Calculations on ScGaN2 (P3m1) (+1.5% biaxial strain in the (0001) plane) with PBEsol yield an incompressibility of 144 GPa.
With r²SCAN, we obtain for TiAgAl$_{2}$ (#119) an incompressibility of 113 GPa.
Calculations on HfVWC$_{2}$ (#160) with r²SCAN yield an incompressibility of 251 GPa.
With PBEsol, we obtain for SnSi3 (P3m1) (+1% biaxial strain in the (0001) plane) an incompressibility of 68 GPa.
Calculations on hexagonal zinc sulphide (-1% biaxial strain in the (0001) plane) with PBEsol yield an incompressibility of 84 GPa. Measurements on unstrained ZnS (P63mc) find a bulk modulus of 76 GPa (single crystal).
With PBEsol, we obtain for NaNCO (#160) (+1.2% biaxial strain in the (0001) plane) an incompressibility of 25 GPa.
With PBEsol, we obtain for Ni$_{3}$CuIn$_{2}$ (#187) an incompressibility of 128 GPa.
Calculations on Ag$_{2}$AlGaTe$_{4}$ (#82) with PBE yield an incompressibility of 42 GPa.
Calculations on LiAg$_{7}$ (#225) with r²SCAN yield an incompressibility of 91 GPa.
Calculations on C15 NaPt2 (Fd-3m) with PET-OMAD-S (machine-learned potential) yield an incompressibility of 138 GPa.
With PBEsol, we obtain for Cd$_{2}$SeS (#115) an incompressibility of 57 GPa.
Calculations on GaAl$_{3}$As$_{4}$ (#215) with PET-OMAD-S (machine-learned potential) yield an incompressibility of 66 GPa.
With PBEsol, we obtain for Co$_{2}$ScSi$_{2}$ (#139) an incompressibility of 171 GPa.
With PBEsol, we obtain for Ga$_{2}$PBi (#122) an incompressibility of 59 GPa.
Calculations on CaMg2N2 (P-3m1) (-2.4% biaxial strain in the (0001) plane) with PBEsol yield an incompressibility of 122 GPa.
With PBE, we obtain for rock salt strontium oxide an incompressibility of 85 GPa. In experiments on it, the bulk modulus is 91 GPa (halite, 298 K, isothermal).
With PET-OMat-S (machine-learned potential), we obtain for HgZn$_{2}$SSe$_{2}$ (#119) an incompressibility of 54 GPa.
With PBEsol, we obtain for A15 Ta$_{3}$Au an incompressibility of 221 GPa.
Calculations on delta-Al$_{3}$Ni$_{2}$ with PET-OMAD-S (machine-learned potential) yield an incompressibility of 132 GPa.
Calculations on In$_{2}$GaN$_{3}$ (#71) with PBEsol yield an incompressibility of 188 GPa.
Calculations on cubic Laves phase lanthanum dialuminide with PBEsol yield an incompressibility of 71 GPa. Measurements on it find a bulk modulus of 69 GPa.
Calculations on D022 TaNi$_{3}$ with PBEsol yield an incompressibility of 245 GPa.
With PBEsol, we obtain for TaRuN (P4/nmm) an incompressibility of 320 GPa.
Calculations on InGaPAs (R3m) with PET-OMAD-S (machine-learned potential) yield an incompressibility of 63 GPa.
Calculations on TaAgCo$_{2}$ (#123) with PBE yield an incompressibility of 206 GPa.
With PBEsol, we obtain for AlBAs$_{2}$ (#115) an incompressibility of 96 GPa.
With PBE, we obtain for half-Heusler ZrNiGe (#216) an incompressibility of 138 GPa.
Calculations on half-Heusler TiRhSb (#216) with LDA yield an incompressibility of 167 GPa.
With PET-OMAD-S (machine-learned potential), we obtain for NiAs-type PtBi (P63/mmc) an incompressibility of 110 GPa.
Calculations on B2 MgAg (Pm-3m) with LDA yield an incompressibility of 83 GPa. In the lab, it shows a bulk modulus of 66.2 GPa (beta', single crystal, 250 K, from single-crystal elastic constants).
Calculations on InGaAl2N4 (P-42m, no. 111) with PBEsol yield an incompressibility of 179 GPa.
Calculations on hexagonal lanthanum chloride (#176) with RPBE yield an incompressibility of 29 GPa. In experiments on it, the bulk modulus is 30.1 GPa.